Simulation summary

When LiBi2NbSe6 (space group C2/m) is calculated with r2SCAN meta-GGA, the reciprocal of the direction-averaged inverse hole effective mass is 0.387 mₑ.
When Cs2NiBr5 (space group P4/mmm) is calculated with HISS, the net magnetic moment μ is 0.00 Bohr magnetons per atom.
When ordered CdSn0.5Ge0.5PSb (space group C2) (constrained to the Cd2SnGeP2As2 lattice) is calculated with vdW-DF-C09, the calculated minimum vertical band gap is 0.159 eV.
When CuC4N6 (space group P42/mnm) (on the lattice of MnC4N6) is calculated with PET-OMat-S+D3(BJ) (machine-learned potential), the C44 is 8.38 GPa and the Poisson's ratio (Voigt–Reuss–Hill average) is 0.251.
We ran HSE06 hybrid DFT on NiCrF5 (space group C2/c) and found that its volume is 12.5 Å^3/atom.
When KAg2PSe4 (space group I222) (constrained to the KAu2PSe4 lattice) is calculated with r2SCAN meta-GGA, the calculated minimum vertical band gap is 1.125 eV.
We ran DFT-LDA on Ca2Pt2Al (space group Immm) (-1.5% uniaxial strain along [001]) and found that its calculated band-gap energy is 0.00 eV.
We ran HSE06 hybrid DFT on Rb2NaFeBr6 (space group Fm-3m) (remark: not the ground state; doubtful) and found that its reciprocal of the direction-averaged inverse hole effective mass is 1.262 mₑ.
When tungsten dioxide (WO2) (space group R3m) is calculated with r²SCAN+D3(BJ), the volume is 11.4 Å^3/atom. As measured, WO2 (P21/c) has a volume of 11.09 Å³/atom (diffraction).
When Cu3CoPtNi (space group P4mm) is calculated with r2SCAN meta-GGA (remark: doubtful: it includes the strain energy of another functional's geometry), the formation energy per atom is 0.06 eV atom⁻¹.
When CrV2MoO6 (space group R3) is calculated with AM05 (remark: doubtful: it includes the strain energy of another functional's geometry), the formation energy per atom is -2.15 eV atom⁻¹.
We ran GGA-PBEsol on CrCoPt2 (space group P4/mmm) (+3% biaxial strain in the (001) plane) (remark: doubtful) and found that its net magnetic moment μ is 0.28 Bohr magnetons per atom.
We ran HSE06 hybrid DFT on ordered BaZnSe1.5S0.5 (space group P1) and found that its crystal density is 4.032 g cm⁻³, its mean nearest-neighbor separation is 2.629 Å, its cell length a is 8.974 Å, its b is 8.973 Å and its c is 8.970 Å.
We ran PET-OMat-S (machine-learned potential) on LiVC2O6 (space group R-3) and found that its volume is 9.7 Å^3/atom.
We ran r2SCAN meta-GGA on LuBiO2 (space group R-3m) (-0.75% uniaxial strain along [0001]) and found that its volume is 17.6 Å^3/atom.
We ran HSE06 hybrid DFT on akimotoite (MgSiO3) (space group R-3) (+3% biaxial strain in the (11-20) plane) and found that its volume is 9.1 Å^3/atom. Measurements on unstrained MgSiO3 (R-3) find a volume of 8.75 Å³/atom (diffraction).
We ran r2SCAN meta-GGA on MgCu2GeTe4 (space group Amm2) and found that its formation energy per atom is -0.29 eV atom⁻¹.
When ordered Sr0.5Ca0.5CuAs (space group P-3m1) (-0.75% uniaxial deformation along [0001]) is calculated with r2SCAN meta-GGA, the calculated minimum vertical band gap is 0.764 eV.
When V2WMo2 (space group R-3m) is calculated with GGA-PBEsol, the C33 is 360.9 GPa, the C44 is 121.9 GPa, the Poisson's ratio (Voigt–Reuss–Hill average) is 0.326, the vL (polycrystal) is 5.961 km s⁻¹, the transverse wave speed cT in a polycrystalline solid is 3.032 km s⁻¹ and the Debye temperature from elastic constants is 416.0 K.
When NpPd2Si2 (space group I4/mmm) ((110) biaxial strain, ε = +1.2%) is calculated with GGA-PBEsol (remark: not the ground state), the electronic density of states near the Fermi level (within about 0.2 eV) is 1.779 states/eV per atom, the spin polarization near EF is 62.77 %, the ΔE vs. the undeformed cell is 2.388 meV per atom and the mean biaxial stress (tension positive) is 2.129 GPa.
When SrCaY4O8 (space group Amm2) (-2.4% biaxial strain in the (001) plane) is calculated with GGA-PBEsol, the ΔE vs. the undeformed cell is 13.09 meV per atom and the mean biaxial stress (tension positive) is -6.125 GPa.
When Y2SbTe (space group P4/mmm) is calculated with r2SCAN meta-GGA, the crystal density is 5.997 g cm⁻³ and the mean nearest-neighbor separation is 3.089 Å.
When WMo2Se4Te2 (space group P3m1) is calculated with rev-vdW-DF2, the volume is 22.7 Å^3/atom.
When Ba2Ag4Sn3Bi (space group P-4m2) is calculated with PET-OMAD-S (machine-learned potential), the C11 is 78.47 GPa, the C12 is 36.84 GPa, the C13 is 45.77 GPa, the C33 is 75.37 GPa and the C44 is -9.41 GPa.